DFT results

MgAlBO4 in Pnma, #62
functional: HSE06
cell volume per atom: 8.6 Å³ per atom
experiment: volume 8.66 Å³/atom (diffraction)

Sr3Ge7Si5O27 in P1, #1
functional: HSE06
cell volume per atom: 12.2 Å³ per atom

Bi2Mg4O9 in P-3c1, #165
functional: r2SCAN
cell volume per atom: 11.5 Å³ per atom

Ni4Cu20Be22PbSn in Amm2, #38
functional: r2SCAN
cell volume per atom: 10.5 Å³ per atom

Sr2SnGeO6 in I4/m, #87
functional: r2SCAN
cell volume per atom: 12.1 Å³ per atom

ErMoO4Cl in C2/m
functional: r²SCAN+rVV10
cell volume per atom: 16.6 Å³ per atom

Ca2SnO4 in Pbam, #55
functional: r2SCAN
cell volume per atom: 13.0 Å³ per atom
experiment: volume 13.02 Å³/atom (diffraction)

Ti2Au3C in P6_3/mmc, #194
functional: r2SCAN
cell volume per atom: 15.2 Å³ per atom

Lu20Pa3HfZrAl15C32 in P1, #1
functional: r2SCAN
cell volume per atom: 13.7 Å³ per atom

Li4AuTa7O22 in R-3, #148
functional: r²SCANh
cell volume per atom: 11.8 Å³ per atom

YPtAs in P6_3/mmc, #194
functional: r2SCAN
cell volume per atom: 20.2 Å³ per atom

Y2AlGeSi in Imm2, #44
functional: r2SCAN
cell volume per atom: 20.9 Å³ per atom

NiAl in Cmcm, #63
functional: r2SCAN
cell volume per atom: 12.2 Å³ per atom
experiment: NiAl (Pm-3m): volume 11.96 Å³/atom (diffraction)

Pb2Se3 in C2/m
functional: r²SCAN+rVV10
cell volume per atom: 29.6 Å³ per atom

Mn2Co5Ir13 in Cm, #8
functional: r2SCAN
cell volume per atom: 13.4 Å³ per atom

Sc7Ge3S4 in I4/mmm, #139
functional: r2SCAN
cell volume per atom: 19.2 Å³ per atom

CoRuP2 in P2_1/m, #11
functional: r2SCAN
cell volume per atom: 12.5 Å³ per atom

Ba3AlO3NHF in Pnma, #62
functional: r²SCAN+rVV10
cell volume per atom: 16.0 Å³ per atom

InSbSe3 in P321, #150
functional: r²SCAN+rVV10
cell volume per atom: 27.4 Å³ per atom

WS2 in P63/mmc
functional: HSE06+D3
cell volume per atom: 16.8 Å³ per atom
experiment: volume 17.68 Å³/atom (diffraction)

CaIn2O4 in Fd-3m, #227
functional: PBEsol
cell volume per atom: 14.2 Å³ per atom

Cs2Au3Si4O8 in P6/mmm, #191
functional: r2SCAN
cell volume per atom: 20.6 Å³ per atom

PrYPt in Pnma, #62
functional: PBEsol
cell volume per atom: 25.5 Å³ per atom

HfTiV4Mo2O20 in P1, #1
functional: r2SCAN
cell volume per atom: 15.9 Å³ per atom

Cs2Rb2NaSnWO3F9 in R3m
functional: r2SCAN
cell volume per atom: 17.6 Å³ per atom

PrNiAs2 in P2_1/m, #11
functional: r2SCAN
cell volume per atom: 19.9 Å³ per atom

K2HgB3CN2 in C2, #5
functional: r²SCAN+rVV10
cell volume per atom: 19.3 Å³ per atom

Cs3VO4 in Pnma
functional: r2SCAN
cell volume per atom: 23.6 Å³ per atom

K2ZnZrSe3S in Cm, #8
functional: r²SCAN+rVV10
cell volume per atom: 25.3 Å³ per atom

Zr5Ga4Si in Cmcm, #63
functional: r2SCAN
cell volume per atom: 18.9 Å³ per atom

CaPb2O2Br2 in Pnma, #62
functional: r²SCAN+rVV10
cell volume per atom: 23.9 Å³ per atom

Zn15Ti16GeO48 in R3, #146
functional: r2SCAN
cell volume per atom: 10.4 Å³ per atom